HfZrSn2S8 (space group #12), +2.4% biaxial (001) strain at constant perpendicular cell length by SevenNet-l3i5 (machine-learned potential) → E_strained − E_unstrained 7.032 meV per atom, average in-plane normal stress (+ tensile, − compressive) 1.839 GPa
C18H10Cl2N2O4 (space group #14) by r2SCAN+D3(BJ) (remark: without LO-TO splitting) → top zone-centre optical mode 3224 1/cm
NbAs (space group #109) by PBEsol → elastic modulus C44 92.56 GPa, VRH Poisson's ratio 0.272, speed of sound (longitudinal, polycrystalline) 6.125 km s⁻¹, polycrystalline shear wave velocity 3.427 km s⁻¹, elastic-constant Debye temperature TD 440.3 K; vs observed: Debye temperature 450 K (Weyl semimetal phase, single crystal, calorimetric, thermal relaxation calorimetry)
C4H6N4O3S2 (space group #2), under biaxial strain of -0.5% in the (100) plane by HSE06+D3(BJ) (remark: doubtful) → effective mass of electrons 2.85 mₑ
TiWPd2Si2 (space group #11) by PBEsol → volume 14.3 Å3/atom
scheelite SrWO4 (space group I41/a), -3.6% biaxial strain in the (110) plane, other dimensions held by PBEsol (remark: doubtful: two programs disagree under PBEsol) → E_strained − E_unstrained 23.46 meV per atom
ZnTa2O6 (space group C2), +1.2% biaxial strain in the (001) plane by PBEsol → volume 12.6 Å3/atom; vs observed: unstrained ZnTa2O6 (Pbcn): volume 11.32 Å³/atom (diffraction)
NiAs-type BaO (space group #194), P = 4 GPa by HSE06 → lattice parameter a 3.715 Å, c-axis length 6.502 Å, D_calc 6.551 g/cm^3, average nearest-neighbour interatomic distance 2.691 Å, minimum first-shell distance around Ba 2.691 Å, maximum distance from Ba to its first-shell neighbors 2.691 Å; vs observed: BaO (rock salt, Fm-3m) at ambient pressure: density 6.001 g/cm³ (296 K, X-ray density)
Cu3In4 (space group C2/m) by SevenNet-0 (machine-learned potential) → enthalpy of formation 0.02 eV per atom
C26H26S2 (space group #2), P = 1 GPa by optB88-vdW → hole effective mass (harmonic mean over directions) 1.687 mₑ
Rb2TaBr6 (space group #225) by r²SCAN → enthalpy of formation -1.61 eV per atom
MnFeCoNi (space group #119) by PBEsol → incompressibility 244 GPa
Pd6SbTe2 (space group #107), under biaxial strain of +0.5% in the (001) plane by PBEsol → N(E) within ~0.2 eV of EF 0.555 states/eV per atom, E_strained − E_unstrained 0.067 meV per atom, average in-plane normal stress (+ tensile, − compressive) 0.449 GPa
K2UF6 (space group #189) by HSE06 → highest spin magnetic moment among all atomic sites 1.966 μB
1T-VTe2 (space group P-3m1), +3% biaxial strain in the (0001) plane, other dimensions held by rev-vdW-DF2 → average nearest-neighbour interatomic distance 2.720 Å, minimum first-shell distance around Te 2.720 Å, maximum distance from Te to its first-shell neighbors 2.720 Å
TlFeSi3O8 (space group #2) by PBE+U → enthalpy of formation -2.72 eV per atom
In3Sn5 (space group #47) by r²SCAN → lattice parameter a 4.544 Å, lattice constant b 4.554 Å, c-axis length 10.43 Å, D_calc 7.218 g/cm^3, average nearest-neighbour interatomic distance 3.216 Å
Sr2AgSn (space group #11) by PBEsol → softest optical mode frequency at q = 0 (negative if unstable) 51.71 1/cm
MgZn3Hg2Te6 (space group #5), under biaxial strain of +1.6% in the (001) plane by HSE06 → calculated electronic band gap 1.35 eV
KCdCrBr6 (space group #149), under biaxial strain of -1% in the (0001) plane by SCAN → total magnetic moment per atom 0.33 μ_B/atom
Cd3SiS2F6 (space group #164) by HSE06+BSE → 589 nm refractive index with excitonic contributions included 2.064
BaAgP (space group #194) by LDA → enthalpy of formation -0.82 eV per atom
Cs2InCl5 (space group #123), +1% axial strain in the [100] direction by r²SCAN → E_strained − E_unstrained 0.215 meV per atom, uniaxial stress (+ tensile, − compressive) 0.186 GPa
FeTa2TeS5 (space group #8) by LDA (remark: doubtful: it includes the strain energy of another functional's geometry) → enthalpy of formation -0.94 eV per atom